| Crystal | Symmetry | System | measured | Method | Calculated E<sub>g</sub> (direct) [eV] |
|---|---|---|---|---|---|
| zinc molybdenum nitride ZnMoN<sub>2</sub> | P6<sub>3</sub>/mmc, hexagonal | +0.5% isotropic strain within the (0001) plane | - | DFT-PBEsol | 1.545 |
| ordered In<sub>0.75</sub>Ga<sub>0.25</sub>Se<sub>0.25</sub>S<sub>0.75</sub> | Pm, monoclinic | -3% isotropic strain within the (001) plane | - | TASK | 2.643 |
| ordered In<sub>0.75</sub>Al<sub>0.25</sub>As<sub>0.5</sub>Sb<sub>0.5</sub> | Pmm2, orthorhombic | +1% [010] uniaxial strain | - | evGW@r²SCAN | 0.509 |
| ordered AlP<sub>0.5</sub>Sb<sub>0.5</sub> | R3m, rhombohedral | -3% isotropic strain within the (10-10) plane | - | CAM-B3LYP | 3.489 |
| vacancy-ordered double perovskite Cl<sub>6</sub>Cs<sub>2</sub>Ge | - | - | - | MVS | 3.331 |
| ordered In<sub>0.25</sub>Ga<sub>0.5</sub>Al<sub>0.25</sub>As | Pmm2, orthorhombic | same cell size and shape as InGa<sub>2</sub>AlP<sub>4</sub> | - | rVV10 | 0.995 |
| KMgBi | P4/nmm | at 2 GPa | KMgBi (P4/nmm) at ambient pressure: band gap 0.02 eV (single crystal, 5.2 K, scanning tunnelling spectroscopy) | RS-DDH | 1.346 |
| ordered Hg<sub>0.25</sub>Zn<sub>0.75</sub>Se<sub>0.5</sub>Te<sub>0.5</sub> | Cm, monoclinic | - | - | DD-r²SCANH | 1.143 |
| ordered MgS<sub>0.8</sub>Te<sub>0.2</sub> | I-4m2, tetragonal | -2% isotropic strain within the (001) plane | - | HISS | 3.095 |
| BaZrF6 | Cmme | +1.5% biaxial strain in the (001) plane | - | GW (G0W0 from HSE06) | 11.19 |
| ordered Cd<sub>0.75</sub>Hg<sub>0.25</sub>S<sub>0.25</sub>Te<sub>0.75</sub> | P3m1, trigonal | - | - | rSCAN | 0.209 |
| magnesium silver titanium sulfide MgAg<sub>2</sub>TiS<sub>4</sub> | I-4, tetragonal | - | - | RS-DDH+SOC | 2.836 |
| ordered In<sub>0.2</sub>Ga<sub>0.4</sub>Al<sub>0.4</sub>As | I-4m2, tetragonal | - | - | hybrid DFT (HSE06) | 1.508 |
| Br<sub>2</sub>ClRb<sub>3</sub> | P-3m1, trigonal | at 0.5 GPa | - | hybrid DFT (HSE06) | 5.657 |
| AlBGa<sub>3</sub>N<sub>5</sub> | R3m, rhombohedral | - | - | hybrid DFT (HSE06) | 3.818 |
| chalcopyrite ZnSiP2 | I-42d | - | smallest direct gap 2.96 eV (298 K) | hybrid DFT (HSE06) | 2.006 |